Simulation summary

Task: estimate the r2SCAN result for ZrUTe8 (P4/mcc).
Answer: volume per atom 34 A^3/atom

Q: What does PBE give for CoPt (I41/amd)?
A: The volume per atom is 14 A^3/atom.
As measured, CoPt (P4/mmm) has a volume of 13.34 Å³/atom (diffraction).

Q: What does r2SCAN give for Cd3LuCsS5 (R3m)?
A: The volume per atom is 26 A^3/atom.

Task: estimate the PBE result for NiCs2O2 (I4/mmm).
Answer: volume per atom 27 A^3/atom

Task: estimate the PBE result for Zn3Mn5O8 (C2).
Answer: volume per atom 13 A^3/atom

Task: estimate the r2SCAN+rVV10 result for Ga2ZrBr6 (P21/c).
Answer: volume per atom 30 A^3/atom

Q: What does r2SCAN give for ZnPt2Zr (Fm-3m)?
A: The volume per atom is 17 A^3/atom.

Q: What does r2SCAN give for clinopyroxene MgGeO3 (C2/c)?
A: The volume per atom is 11 A^3/atom.
Measurements on it find a volume of 10.88 Å³/atom (293 K, diffraction).

Q: What does r2SCAN+D4 give for PHF2 (P212121)?
A: The volume per atom is 13 A^3/atom.

Q: What does PBE give for FeTl2F5 (Cmc21)?
A: The volume per atom is 20 A^3/atom.

Q: What does PBE give for CuLa2NSe2 (Ibam)?
A: The volume per atom is 25 A^3/atom.

Task: estimate the vdW-DF3-opt2 result for SnRb2Br5Cl (Cm).
Answer: volume per atom 32 A^3/atom

Q: What does r2SCAN give for GaRhMn6 (P4/mmm)?
A: The volume per atom is 14 A^3/atom.

Task: estimate the r2SCAN+U result for CoNiCsF7 (P4mm).
Answer: volume per atom 15 A^3/atom

Task: estimate the r2SCAN result for Ir6Mn6Ta (Cmmm).
Answer: volume per atom 14 A^3/atom

Task: estimate the r2SCAN result for MnBiO3 (R3c).
Answer: volume per atom 12 A^3/atom